crystal & symmetry & case & theory & remark & result & measured \\
\hline
Cs2CaCdI6 & P-3m1 & - & GW (G0W0@r²SCAN) & - & theoretical smallest valence-to-conduction band gap at the same k-point 4.420 eV & - \\
ScHfAu4 & C2/m & - & PET-OMat-S (machine-learned potential) & - & Hill-averaged shear modulus G_H 55.11 GPa; Hill-averaged Young's modulus 145.5 GPa; Poisson's ratio (Voigt–Reuss–Hill average) 0.321; speed of sound (longitudinal, polycrystalline) 3.729 km/s; v_t (polycrystal) 1.917 km/s; elastic Debye temperature θ_D 240.9 K & - \\
chalcopyrite AgAlSe2 & I-42d & - & optB86b-vdW & - & theoretical band gap 1.20 eV & band gap = 2.5 eV \\
BaCa2Mg9 & C2/m & Sn substituting for Mg (site 2 of 3), 1 in 27 & HSE06 hybrid DFT & doubtful: it includes the strain energy of another functional's geometry & energy of substitution -0.81 eV & - \\